Simulation summary

CdSrBa2S4 [#10]; MS-B86bl; electron effective mass m* 0.27 m_0
YCaC4 [#65]; HSE06; formation energy per atom -0.2 eV/atom
MgTeO4 [#82]; MACE-MPA-0+D3(BJ) (machine-learned potential); bulk modulus K 14 GPa
RuRh2Zn [P4/mmm]; PBEsol; elastic stiffness constant C13 185.7 GPa; elastic stiffness constant C33 314.2 GPa; elastic stiffness constant C44 154.5 GPa; ħω_p (directional average) 5.872 eV; free-carrier plasma energy in the ab plane 6.396 eV; bare c-axis plasma frequency ω_p,c 4.650 eV
SnAgF6 [#2], biaxially strained by +3% in the (001) plane, cell otherwise fixed; r²SCAN; mean nearest-neighbour distance 1.992 angstrom; shortest Sn–X distance (X in the first shell) 1.935 angstrom; first-shell Sn bond distance (max.) 2.004 angstrom
Cd3Sn2SSe4 [#44]; r2SCANh; calculated E_g (direct) 2.651 eV
Y2SSe2 [#12]; r²SCAN; ρ 4.391 g/cm^3; mean nearest-neighbour distance 2.781 angstrom; lattice parameter a 6.959 angstrom; unit cell dimension b 12.20 angstrom; unit-cell parameter c 6.862 angstrom; conventional unit cell angle β 107.2 deg
CoFe2Ge [#123]; PBEsol; elastic stiffness constant C13 160.8 GPa; elastic stiffness constant C33 312.8 GPa; elastic stiffness constant C44 80.13 GPa
K2HgBr2Cl2 [C2/m]; HSE06 (remark: doubtful: it includes the strain energy of another functional's geometry); enthalpy of mixing ΔH_mix from the C2/m end members K2HgCl4 and K2HgBr4 2.823 meV atom⁻¹
AgCuCs2Po2 [#115]; PET-MAD-S 1.6 (machine-learned potential); highest zone-center phonon frequency of the computed cell 109.7 cm⁻¹
tetragonal WO3 [P4/ncc], +2% biaxial strain in the (001) plane, other dimensions held; MACE-MPA-0 (machine-learned potential); highest zone-center phonon frequency of the computed cell 998.6 cm⁻¹; strain energy 13.00 meV atom⁻¹; mean biaxial stress (tension positive) 8.321 GPa
BeO [#136]; HSE06; calculated energy band gap 9.1 eV; vs experiment: BeO (wurtzite, P63mc): band gap = 10.6 eV
FrCdCl3 [Pm-3m], +1.5% shear strain between [110] and [001]; DD-RSH-CAM; calculated energy band gap 4.8 eV
O3-CoLiO2; PET-MAD-S 1.6+D3(BJ) (machine-learned potential); cell volume per atom 8 Å^3/atom; vs experiment: volume = 8.06 Å³/atom (diffraction)
ZnAgHf [#129]; r²SCAN; ρ_ph(300 K) in the ab plane 25.81 μΩ cm; c-axis resistivity due to electron-phonon scattering at 300 K 26.59 μΩ cm; electron-phonon coupling strength λ 0.448; electron MFP at 300 K 5.710 nm
Ti3Ru4Ir [R-3m]; r²SCAN; cell volume per atom 14 Å^3/atom
BaMgO2 [P4/nmm]; SevenNet-l3i5 (machine-learned potential) (remark: without LO-TO splitting); maximum zone-center phonon frequency (no LO-TO splitting) 507 cm⁻¹
Nb2TaGe6 [#21]; vdW-DF3-opt1; formation energy per atom -0.3 eV/atom
Pd5Co [#189]; PBEsol; bulk modulus K 205 GPa
Ti2ZrScAs2 [#107]; PBEsol; density of states within about 0.2 eV of the Fermi energy 0.746 states/eV per atom; G_H 76.39 GPa; polycrystalline Young's modulus (Hill) 191.9 GPa; elastic stiffness constant C11 194.0 GPa; elastic stiffness constant C12 114.9 GPa; elastic stiffness constant C13 75.12 GPa
ZnCdCl4 [P2221]; OFR2; electron effective mass m* 0.49 m_0
AlRuAs [P4/nmm]; r²SCAN; formation energy per atom -0.4 eV/atom
Li2YScSe3S [Pm]; r²SCAN; mean Se–neighbor distance (6 nearest neighbors) 2.778 angstrom; mean S–neighbor distance (6 nearest neighbors) 2.750 angstrom
LiO2Cl [#63], at a pressure of 3 GPa; BEEF-vdW (remark: doubtful: the result may have an error that comes from the set-up or the analysis); frequency of the lowest Γ-point optical mode (negative values denote imaginary frequencies) -177.1 cm⁻¹